{"formula": "Cd₄S₂SeTe", "sg": "No. 82", "xc": "LDA", "energy of formation [eV per atom]": -0.55}
{"formula": "Zn₃Cu₂Nb", "sg": "No. 123", "xc": "r2SCAN+rVV10", "calculated band gap [eV]": 0.00}
{"formula": "GaCuY₂", "sg": "No. 225", "xc": "MS-PBEl", "energy of formation [eV per atom]": -0.46}
{"formula": "AlInPSb", "sg": "No. 156", "xc": "BLYP", "energy of formation [eV per atom]": -0.38}
{"formula": "GeCl₂", "sg": "No. 62", "xc": "PET-MAD-S 1.6+D3(BJ) (machine-learned potential)", "highest zone-centre vibration of the computed cell [cm⁻¹]": 455.8}
{"formula": "CoIrW₂", "sg": "No. 123", "xc": "HSE06", "volume [Å³ per atom]": 13.8}
{"formula": "GaAuTi", "sg": "No. 216", "case": "-1.2% biaxial strain in the (001) plane", "xc": "MS2", "volume [Å³ per atom]": 18.1}
{"formula": "Pb3ZnSTe2Se", "sg": "Pm", "case": "+2.4% uniaxial strain along [001], other dimensions held", "xc": "PBEsol", "remark": "without LO-TO splitting", "top optical phonon [cm⁻¹]": 205}
{"formula": "CuPtW", "sg": "No. 129", "xc": "PBEsol", "resistivity at 300 K [μΩ cm]": 10.8}
{"formula": "TlNi₂Pd", "sg": "No. 123", "xc": "r²SCAN", "remark": "without LO-TO splitting", "top optical phonon [cm⁻¹]": 219}
{"formula": "Al₂Zn₅S₈", "sg": "No. 119", "xc": "PBEsol", "elastic constant C13 [GPa]": 52.04, "elastic constant C33 [GPa]": 89.12, "elastic constant C44 [GPa]": 46.21, "Poisson's ratio (Hill average)": 0.285, "longitudinal speed of sound in a polycrystal [km/s]": 5.455, "transverse speed of sound in a polycrystal [km/s]": 2.993}
{"formula": "AgTi", "sg": "No. 221", "xc": "r²SCAN", "density [g/cm³]": 7.416, "mean distance to the nearest neighbour [Å]": 2.829, "lattice constant a [Å]": 3.267, "mean distance from the Ag site to its 8 nearest neighbours [Å]": 2.829}
{"formula": "wurtzite BeO", "sg": "No. 186", "xc": "Tersoff (force field)", "volume [Å³ per atom]": 7.4, "expt.": "volume = 6.90 Å³/atom (diffraction)"}
{"formula": "CuAu-type InAgS₂", "xc": "HSE06", "calculated smallest direct gap [eV]": 1.373, "expt.": "InAgS2 (chalcopyrite, I-42d): band gap = 1.9 eV"}
{"formula": "TiHfSe₂Te₂", "sg": "No. 6", "case": "+1% biaxial strain in the (100) plane", "xc": "HSE06+D3(BJ)", "density of states within about 0.2 eV of the Fermi level [states/eV per atom]": 0.168, "energy relative to the unstrained cell [meV/atom]": 1.914, "mean in-plane stress, positive in tension [GPa]": 1.157}
{"formula": "AgY₃Mg₂", "sg": "No. 123", "xc": "PET-OMat-S (machine-learned potential)", "lowest optical phonon at the zone centre (negative if imaginary) [cm⁻¹]": 69.03}